{"compound": "monoclinic Ti4Te5", "space_group": "#11", "method": "r2SCAN+rVV10", "mean atomic volume [Å^3/atom]": 24.1}
{"compound": "orthorhombic SrPd2Bi", "space_group": "#59", "system": "(001) surface", "method": "r2SCAN+rVV10", "surface energy γ [J/m^2]": 0.71}
{"compound": "cubic SiO2", "space_group": "#217", "method": "r2SCAN0", "calculated minimum vertical gap between the valence and conduction bands [eV]": 8.79, "crystal density [g/cm^3]": 1.77, "formation energy with respect to competing phases [meV per atom]": 12, "expt.": "SiO2 (P42/mnm): optical gap 8.75 eV (single crystal, 290 K, optical absorption threshold); SiO2 (phase not stated): density 2.65 g/cm³ (crystalline)"}
{"compound": "orthorhombic SrFeO2", "space_group": "#63", "method": "r2SCAN", "crystal density [g/cm^3]": 4.89, "formation energy with respect to competing phases [meV per atom]": 126, "atomization energy per atom [eV/atom]": 5.22}
{"compound": "CaB2O4", "space_group": "P21/c", "method": "HSE06", "calculated energy band gap [eV]": 8.49}
{"compound": "hexagonal MgBe3C2", "space_group": "#186", "system": "(10-12) surface", "method": "r2SCAN", "remark": "may be polar", "surface energy γ [J/m^2]": 1.72}
{"compound": "NaCuTe", "space_group": "F-43m", "system": "(100) surface, another cut", "method": "r2SCAN+rVV10", "remark": "may be polar", "surface energy γ [J/m^2]": 0.94}
{"compound": "orthorhombic TiIn2Sn", "space_group": "#64", "method": "r2SCAN", "total magnetic moment per atom [μB/atom]": 0.00}
{"compound": "monoclinic CuInSn2SiN4", "space_group": "#4", "method": "r2SCAN+rVV10", "ΔHf [eV/atom]": -0.28}
{"compound": "tetragonal Cu2O(SeO3)", "space_group": "#76", "method": "HSE06", "mean AM spin splitting at the HSE06 level [eV]": 0.071}
{"compound": "L12 TaCo3", "space_group": "Pm-3m", "system": "double counting: fixed, bands: r2scan, kelvin: 600", "method": "r2SCAN+DMFT at 600 K with a fixed double counting", "magnetic-ion contribution to the states at the poorer edge of the DMFT gap (0 if there is no gap or a wide band sets it) [%]": 0.00}
{"compound": "orthorhombic PtAu2O5", "space_group": "#74", "method": "r2SCAN", "remark": "the magnetic order is undecided", "maximum atomic magnetic moment μ_max [μ_B]": 0.28, "μ_0M_s [T]": 0.06, "magnitude of the spin polarization at the Fermi level [%]": 35, "energy of the lowest non-ferromagnetic order relative to the ferromagnetic state [meV per magnetic atom]": 2}